{"formula": "Ni3Sn4", "sg": "C2/m", "xc": "DFT (PBE)", "lattice constant a [Å]": 12.31, "lattice constant b [Å]": 4.099, "lattice constant c [Å]": 5.272, "density [g/cm³]": 8.415, "mean distance to the nearest neighbour [Å]": 2.612, "β of the conventional cell [°]": 105.1, "measured": "a = 12.214, b = 4.06, c = 5.219 Å (diffraction, on the paper's own axes), density 8.65 g/cm³ (298 K)"}
{"formula": "rhombohedral CCrNbSi", "sg": "R3m, rhombohedral", "xc": "vdW-DF2", "computed band gap [eV]": 0.00}
{"formula": "trigonal Fe2GaInO6", "sg": "P-3m1, trigonal", "case": "(10-10) in-plane biaxial strain of +0.75%", "xc": "DFT (PBE)", "net moment [μB/atom]": 0.85}
{"formula": "trigonal MoN2W", "sg": "P3m1, trigonal", "xc": "MACE-MPA-0 (machine-learned potential)", "bulk modulus [GPa]": 203}